PET-MAD-S 1.6 (machine-learned potential) gives CsCl-type ruthenium monosilicide (uniaxially strained by -1% along [110]) (remark: without LO-TO splitting) a highest-frequency Γ mode without LO–TO splitting of 265 cm-1. DFT (LDA) gives HfSnO4 (space group Cmmm) (+1% biaxial strain in the (001) plane) (remark: without LO-TO splitting) a highest-frequency Γ mode without LO–TO splitting of 758 cm-1. vdW-DF-cx gives Ge1 Ir2 Mg1 (space group Fm-3m) (remark: without LO-TO splitting) a highest-frequency Γ mode without LO–TO splitting of 358 cm-1. DFT-PBE predicts that Pb2 Se3 Sn1 (space group P-3m1) (pressure: 4 GPa) (remark: without LO-TO splitting) has a highest-frequency Γ mode without LO–TO splitting of 162 cm-1. DFT-PBEsol predicts that Cu1 I2 Li1 (space group Pmn21) (remark: without LO-TO splitting) has a highest-frequency Γ mode without LO–TO splitting of 322 cm-1. SevenNet-0 (machine-learned potential) gives Cr2 Mo1 N4 V1 (space group Pmm2) (remark: without LO-TO splitting) a highest-frequency Γ mode without LO–TO splitting of 661 cm-1. DFT-PBEsol gives alpha-quartz BeF2 (space group P3121) (-0.75% biaxial strain in the (0001) plane) (remark: without LO-TO splitting) a highest-frequency Γ mode without LO–TO splitting of 863 cm-1. PET-OMAD-S (machine-learned potential) gives rock-salt lanthanum phosphide (space group Fm-3m) ((001) biaxial strain, ε = -1.5%) (remark: without LO-TO splitting) a highest-frequency Γ mode without LO–TO splitting of 171 cm-1. DFT-PBE predicts that AgGaSi (space group F-43m) (remark: without LO-TO splitting) has a highest-frequency Γ mode without LO–TO splitting of 213 cm-1. PBE+D3(BJ) predicts that Hf1 S1 Se1 (space group P2/m) ((100) biaxial strain, ε = +1.5%) (remark: without LO-TO splitting) has a highest-frequency Γ mode without LO–TO splitting of 305 cm-1. PET-OMAD-S+D3(BJ) (machine-learned potential) predicts that C2 Si1 Zr1 (space group R3m) (remark: without LO-TO splitting) has a highest-frequency Γ mode without LO–TO splitting of 776 cm-1. MACE-MPA-0 (machine-learned potential) predicts that ThGa2 (space group I41/amd) (+1.6% biaxial strain in the (001) plane) (remark: without LO-TO splitting) has a highest-frequency Γ mode without LO–TO splitting of 253 cm-1. Tersoff (force field) predicts that ordered Si0.25Ge0.75 (space group P-6m2) (remark: without LO-TO splitting) has a highest-frequency Γ mode without LO–TO splitting of 498 cm-1. DFT-PBEsol predicts that Cu3 Rh1 (space group Cmmm) (remark: without LO-TO splitting) has a highest-frequency Γ mode without LO–TO splitting of 278 cm-1. DFT (LDA) gives ordered Hf0.25Zr0.75S2 (space group P-4m2) (remark: without LO-TO splitting) a highest-frequency Γ mode without LO–TO splitting of 377 cm-1. MACE-MPA-0 (machine-learned potential) predicts that ordered ScIn0.5Al0.5O3 (space group R3) (remark: without LO-TO splitting) has a highest-frequency Γ mode without LO–TO splitting of 634 cm-1. DFT-PBE gives gamma-germanium(IV) nitride (space group Fd-3m) (remark: without LO-TO splitting) a highest-frequency Γ mode without LO–TO splitting of 795 cm-1. Experimentally, it has a highest zone-centre phonon of 856 cm⁻¹ (powder, Raman spectroscopy). DFT-PBE predicts that L12 titanium trialuminide (space group Pm-3m) (remark: without LO-TO splitting) has a highest-frequency Γ mode without LO–TO splitting of 343 cm-1. DFT-PBEsol predicts that Hf1 O9 Pb3 Zr2 (space group P3m1) ((0001) biaxial strain, ε = +1.5%) (remark: without LO-TO splitting) has a highest-frequency Γ mode without LO–TO splitting of 759 cm-1. PET-OMAD-S (machine-learned potential) gives zinc silicon nitride (space group R3m) (remark: without LO-TO splitting) a highest-frequency Γ mode without LO–TO splitting of 1005 cm-1. DFT-PBEsol gives 4H-SiC (space group P63mc) (-2.4% biaxial strain in the (0001) plane) (remark: without LO-TO splitting) a highest-frequency Γ mode without LO–TO splitting of 932 cm-1. In experiments on unstrained SiC (3-layer polytype, F-43m), the highest zone-centre phonon is 795 cm⁻¹ (Raman). MACE-MPA-0 (machine-learned potential) predicts that ordered In0.5GaAl0.5O3 (space group R3) (remark: without LO-TO splitting) has a highest-frequency Γ mode without LO–TO splitting of 647 cm-1. DFT-PBEsol predicts that 3R-silver chromite (remark: without LO-TO splitting) has a highest-frequency Γ mode without LO–TO splitting of 604 cm-1. SevenNet-l3i5 (machine-learned potential) predicts that Ba2 O6 Sn1 Ti1 (space group Fm-3m) (constrained to the Ba2ZrSnO6 lattice) (remark: without LO-TO splitting) has a highest-frequency Γ mode without LO–TO splitting of 635 cm-1. DFT-PBEsol predicts that CrB-type calcium monosilicide (pressure: 2 GPa) (remark: without LO-TO splitting) has a highest-frequency Γ mode without LO–TO splitting of 398 cm-1. In the lab, CaSi (Cmcm) shows a highest zone-centre phonon of 355.9 cm⁻¹ (film, micro-Raman at room temperature). MACE-MPA-0 (machine-learned potential) predicts that Cl1 Cs1 I2 Sn1 (space group P4/mmm) (remark: without LO-TO splitting) has a highest-frequency Γ mode without LO–TO splitting of 57 cm-1. PET-MAD-S 1.6 (machine-learned potential) gives rock-salt ZrN (space group Fm-3m) (+2% biaxial strain in the (001) plane) (remark: without LO-TO splitting) a highest-frequency Γ mode without LO–TO splitting of 488 cm-1. DFT (LDA) gives gallium(III) nitride (remark: without LO-TO splitting) a highest-frequency Γ mode without LO–TO splitting of 698 cm-1. Experimentally, it has a highest zone-centre phonon of 692 cm⁻¹ (300 K, inelastic x-ray scattering). DFT-PBEsol predicts that Cu2O (space group R-3m) (+2.4% uniaxial strain along [1-100], other dimensions held) (remark: without LO-TO splitting) has a highest-frequency Γ mode without LO–TO splitting of 645 cm-1. When unstrained Cu2O (Pn-3m) is measured, the highest zone-centre phonon is 79 meV (Γ4- (Γ15-) mode). PET-OMat-S+D3(BJ) (machine-learned potential) predicts that ordered Ta0.5Nb0.5P (space group Pc) ((001) biaxial strain, ε = -1%) (remark: without LO-TO splitting) has a highest-frequency Γ mode without LO–TO splitting of 427 cm-1. MACE-MPA-0 (machine-learned potential) gives AuSbSn2O6 (space group Pmm2) (remark: without LO-TO splitting) a highest-frequency Γ mode without LO–TO splitting of 716 cm-1. PET-OMat-S (machine-learned potential) gives Au2 In1 Ni1 Sn1 (space group P3m1) (remark: without LO-TO splitting) a highest-frequency Γ mode without LO–TO splitting of 152 cm-1.